Simulation summary

TaNbN2Br2 (Pmm2) by r2SCAN+rVV10 -> volume 19.2 Å³/atom
cesium hexafluoroantimonate (R-3) by r2SCAN+rVV10 -> volume 17.1 Å³/atom; vs measured: volume 18.62 Å³/atom (diffraction)
NbCuOF4 (C2) by r2SCAN -> volume 13.9 Å³/atom
NbSeS (Pm) by r2SCAN -> volume 22.1 Å³/atom
GaKGe (P4/nmm) by r2SCAN -> volume 25.7 Å³/atom
AlGa2Rh (P42/mnm) by r2SCAN -> volume 17.1 Å³/atom
Bi4Li3K2 (I4/mmm) by r2SCAN -> volume 27.4 Å³/atom
SmBiAs2O8 (I-4) by r2SCAN -> volume 12.5 Å³/atom
potassium hexafluorotantalate (P42/mcm) by r2SCAN+rVV10 -> volume 16.2 Å³/atom
Co2TaB2 (P31) by r2SCAN -> volume 9.6 Å³/atom
Ir2LaGe2 (P4/nmm) by r2SCAN -> volume 18.8 Å³/atom
WB2O6 (C2/c) by r2SCAN -> volume 12.4 Å³/atom
calcium fluoride (Fm-3m) by HSE06 -> volume 13.6 Å³/atom; vs measured: volume 13.50 Å³/atom (100 K, diffraction)
potassium oxide (P-3m1) by r2SCAN+rVV10 -> volume 23.8 Å³/atom; vs measured: K2O (Fm-3m): volume 22.22 Å³/atom (diffraction)
AlCu4Li (F-43m) by r2SCAN -> volume 13.0 Å³/atom
tellurium dioxide (I212121) by r2SCAN -> volume 16.7 Å³/atom; vs measured: TeO2 (P41212): volume 14.66 Å³/atom (diffraction)
Pd2YLiP2 (P63/mmc) by PBEsol -> volume 15.5 Å³/atom
SnGd2S2I4 (P-3m1) by r2SCAN+rVV10 -> volume 35.0 Å³/atom
bismuth sulfoiodide (P4/nmm) by rev-vdW-DF2 -> volume 33.0 Å³/atom; vs measured: BiSI (Pnma): volume 29.62 Å³/atom (diffraction)
K2HfTe3 (P63/mcm) by r2SCAN+rVV10 -> volume 35.1 Å³/atom
AuNa2Sb (Cmcm) by r2SCAN+rVV10 -> volume 25.1 Å³/atom; vs measured: volume 25.62 Å³/atom (diffraction)
NbAs7O13 (R3m) by r2SCAN+D4 -> volume 15.9 Å³/atom
In3Ca4Si (Im-3m) by r2SCAN -> volume 26.9 Å³/atom
SnZn3K2As4 (Cm) by r2SCAN+rVV10 -> volume 24.6 Å³/atom